Calculated properties

YAu₂Ge₂ (I4/mmm), at 3 GPa | r2SCAN meta-GGA | change in volume -2.660 %
Zr₃Au (P4/mmm), on the lattice of Nb3Au | HSE06 hybrid DFT | theoretical band gap 0.00 eV [lab value: unstrained Zr3Au (Pm-3n): band gap = 0 eV (a metal, no gap)]